AlB2-type ScB2 in P6/mmm by PBEsol -> volume 9.9 Å³/atom; vs measured: volume 10.08 Å³/atom (diffraction)
AlBN2 in Pm by rev-vdW-DF2 -> shear modulus (Hill average) 77.88 GPa, Young's modulus (Hill average) 196.4 GPa, Poisson's ratio (Hill average) 0.261, longitudinal speed of sound in a polycrystal 9.186 km/s, transverse speed of sound in a polycrystal 5.224 km/s
cubic aluminum antimonide, +3% isotropic strain within the (001) plane by PBEsol -> bulk modulus 47 GPa; vs measured: unstrained AlSb (zincblende, F-43m): bulk modulus 58.2 GPa
MgZnO2 in P4/mmm, +2.4% biaxial strain in the (001) plane by HSE06@PBE -> calculated band gap 3.20 eV; vs measured: Mg0.5Zn0.5O (alloy): band gap 4.5 eV (film, metastable solid solution)